First-principles data

rhombohedral CaYPS (space group R3m) | DFT-PBEsol | mean atomic volume: 22.5 A^3/atom
orthorhombic RuNiGaAl (space group Pmmm), tin substitutional on aluminum (SnAl), 12.5% Sn substitution | DFT-HSE06 | electronic density of states near the Fermi level (within about 0.4 eV): 0.229 states/eV per atom
In2Te5(II) (space group C2/c) | PET-MAD-S 1.6+D3(BJ) (machine-learned potential) | mean atomic volume: 34.4 A^3/atom; vs measured: volume = 35.19 Å³/atom (diffraction)
monoclinic ZrSn₃S₈ (space group Cm) | HSE06+D3(BJ) | calculated bandgap: 1.10 eV
hexagonal Zr₃Ti₃GaSb₂ (space group P-62m), lead substitutional on antimony (PbSb), substituted fraction x = 1/6 | DFT-PBEsol | substitutional energy: 1.47 eV
BaIrRhO6 (space group P312) | DFT-r2SCAN | lattice parameter along the a axis: 5.290 Å | c: 5.555 Å
orthorhombic TiTaCo₂Al₄ (space group Pmm2), molybdenum substitutional on tantalum (MoTa), substituted fraction x = 1/4 | AM05 (remark: doubtful: it includes the strain energy of another functional's geometry) | substitutional energy: -0.18 eV
tetragonal LaYBC₂(100) surface (space group I4mm), slab thickness = 7.5 Å | DFT-r2SCAN | avg. NN distance rNN: 1.852 Å | film thickness (nucleus to nucleus): 5.959 Å | shortest interatomic distance: 1.448 Å
MgCd5S2Te4 (space group P1), neutral Mg-on-Cd antisite (site 3 of 5), 24-atom cell, from the pure elements | DFT-PBEsol | E_form: -1.05 eV
Ta₂AlC MAX phase(10-10) surface, slab thickness = 5.3 Å | DFT-PBEsol | specific surface energy: 2.99 J/m²
tetragonal In₁₂GaSn₃ (space group P4/mmm), neutral gallium self-interstitial (Gaᵢ), vs. pure elements, 32 atoms/cell | DFT-r2SCAN | E_form: 0.40 eV
tetragonal K₂LiScCl₆ (space group I4/m), barium substitutional on potassium (BaK), substituted fraction x = 1/10 | DFT-HSE06 (remark: doubtful: the run may have ended in a false, metastable or unconverged electronic or spin state) | substitutional energy: -0.15 eV
orthorhombic YCuS₂(001) surface (space group P2₁2₁2₁), slab thickness = 12.4 Å | DFT-HSE06 | calculated bandgap: 2.15 eV
La₃In₂Ge, (10-10) film, slab thickness of about 9 Å, indexed in the ordered cell, In atoms nearest the surface replaced with Mg | DFT-PBEsol | avg. NN distance rNN: 3.130 Å | separation of the outermost nuclei along the surface normal: 8.004 Å | substituent–host nearest-neighbor distance in the film: 3.250 Å
triclinic KGeTe₃ (space group P-1) | DFT-r2SCAN | formation enthalpy: -0.48 eV atom⁻¹
tetragonal MoRh (space group P4/mmm) | DFT-PBEsol | mean atomic volume: 14.3 A^3/atom